Se2Te2TiW [P3m1], at the lattice parameters of NbWSe2Te2 / r2SCAN+rVV10 / theoretical band gap: 0.00 eV
gamma′-trinickel aluminide, +2.4% isotropic strain within the (110) plane / r2SCAN+SOC / magnetic moment: 0.22 Bohr magnetons per atom [expt.: unstrained Ni3Al (Pm-3m): net moment 0.0563 μB/atom (at a low temperature)]
CaLaZn2 [Fm-3m] / r2SCAN / theoretical band gap: 0.00 eV
Mg4PbRh4Si3 [I4mm] / PBEsol / cell volume per atom: 17.1 Å^3/atom
BaLiSScSe2 [Cmcm], -1% isotropic strain within the (100) plane / LDA / theoretical band gap: 1.07 eV
C2Ti2W [R3m] / OFR2 / density of electronic states g(E) within roughly 0.2 eV on either side of the Fermi level: 0.251 states/eV per atom
SSe5Ti2Zr [P3m1] / r2SCAN+D3(BJ) / formation enthalpy: -1.41 eV/atom
MgPb3S4 [C2/m] / HSE06 / lowest Γ-point phonon frequency excluding acoustic modes (imaginary reported as negative): 47.35 cm⁻¹
ordered Cd0.4Hg0.6S0.2Se0.2Te0.6 [Cm] / PBEsol / shear modulus (VRH average): 14.46 GPa / isotropic Young's modulus in the Voigt–Reuss–Hill (VRH) scheme: 39.23 GPa / highest zone-center phonon frequency of the computed cell: 259.4 cm⁻¹ / mixing enthalpy with respect to Cm Cd5SSeTe3 and Cm Hg5SSeTe3: -2.656 meV atom⁻¹ / Poisson's ratio (Voigt–Reuss–Hill average): 0.356 / polycrystalline longitudinal sound velocity: 3.029 km/s
In6AlN7 [R3m] / PBEsol / shear modulus (VRH average): 55.83 GPa / isotropic Young's modulus in the Voigt–Reuss–Hill (VRH) scheme: 148.1 GPa / second-order elastic constant C11: 230.9 GPa / second-order elastic constant C12: 101.4 GPa / second-order elastic constant C13: 86.10 GPa / second-order elastic constant C33: 270.1 GPa
silicon ditelluride [Ibam], +0.75% isotropic strain within the (001) plane / LDA / energy difference ΔE with respect to the unstrained lattice: 0.207 meV atom⁻¹ / average in-plane stress (tensile positive): 0.249 GPa
L21 Co2GeTi, -1% isotropic strain within the (110) plane / vdW-DF-cx / magnetic moment: 0.41 Bohr magnetons per atom [expt.: unstrained Co2GeTi (L2_1 Heusler, Fm-3m): saturation moment per atom 0.485 μB (5 K, SQUID magnetometry)]
Ag2GaZr [I4/mmm] / HSE06 / theoretical band gap: 0.00 eV
scheelite yttrium niobate / MACE-MPA-0+D3(BJ) (machine-learned potential) / formation enthalpy: -3.31 eV/atom
ordered CaZn0.75Cd0.25Si [Imm2] / PET-MAD-S 1.6 (machine-learned potential) / cell volume per atom: 21.8 Å^3/atom
Bi2CuIn8Ni [I4/mmm] / MACE-MPA-0 (machine-learned potential) / shear modulus (VRH average): 14.08 GPa / isotropic Young's modulus in the Voigt–Reuss–Hill (VRH) scheme: 38.02 GPa / highest zone-center phonon frequency of the computed cell: 149.6 cm⁻¹ / mixing enthalpy with respect to P4/mmm NiBiIn4 and P4/mmm CuBiIn4: 2.542 meV atom⁻¹ / Poisson's ratio (Voigt–Reuss–Hill average): 0.350 / polycrystalline longitudinal sound velocity: 2.862 km/s
AuGeSrZn2 [I4mm] / MS2 (remark: doubtful: it includes the strain energy of another functional's geometry) / formation enthalpy: -0.47 eV/atom
AlY2Zn [Fm-3m] / PBEsol (remark: doubtful: two programs disagree under PBEsol) / electron-phonon coupling constant λ: 0.259
Al2CuPdZr2 [C2/m] / HISS / cell volume per atom: 16.8 Å^3/atom
Ru3CdAl4 [Pmmm] / PBEsol / lowest Γ-point phonon frequency excluding acoustic modes (imaginary reported as negative): 95.35 cm⁻¹ / electron-phonon coupling constant λ: 0.197 / conduction-electron mean free path at 300 K: 18.09 nm
C3Ge4Sn5 [Cm] / PET-OMat-S (machine-learned potential) / cell volume per atom: 21.4 Å^3/atom
As2BaO8Ti [P-3] / DD-r2SCANH+SOC / theoretical minimum direct band gap: 6.263 eV
F4K3Tl [Pm-3m] / PET-MAD-S 1.6 (machine-learned potential) / formation enthalpy: -2.69 eV/atom
Au2LaSb2Sr [P-3m1] / PET-MAD-S 1.6 (machine-learned potential) / bulk modulus: 55 GPa
O6Sb2SnSr [R3], under 4 GPa / PBEsol / cell volume per atom: 14.4 Å^3/atom
AlAsC2Mo4 [P-6m2] / MACE-MPA-0 (machine-learned potential) / shear modulus (VRH average): 90.66 GPa / isotropic Young's modulus in the Voigt–Reuss–Hill (VRH) scheme: 234.4 GPa / second-order elastic constant C11: 307.4 GPa / second-order elastic constant C12: 121.9 GPa / second-order elastic constant C13: 139.0 GPa / second-order elastic constant C33: 281.5 GPa
fluorite calcium fluoride, [001]–[110] shear strain: +3.38% / r2SCAN (remark: doubtful) / isotropic average of the lattice thermal conductivity tensor at 300 K: 10.22 W m⁻¹ K⁻¹ / mean κ_lat of the monoisotopic crystal at T = 300 K: 10.28 W m⁻¹ K⁻¹ [expt.: unstrained CaF2 (Fm-3m): thermal conductivity 9.7 W/(m K) (295 K, two-strip method)]
AgPd2Sc [P4/mmm], at the lattice parameters of ScPd2Cu / PBEsol / room-temperature resistivity: 10.3 μΩ cm
LaMgNi2Sb2 [P-3m1], at the lattice parameters of MgLaNi2As2 / r2SCAN / lowest Γ-point phonon frequency excluding acoustic modes (imaginary reported as negative): 91.58 cm⁻¹
Ca2Co3Pt [R-3m] / r2SCAN / formation enthalpy: -0.21 eV/atom
HfZrV10 [C2/m], -0.8% biaxial strain in the (001) plane / HSE06 / theoretical band gap: 0.00 eV
TiRu3C [Pm-3m] / SOGGA / formation enthalpy: -0.26 eV/atom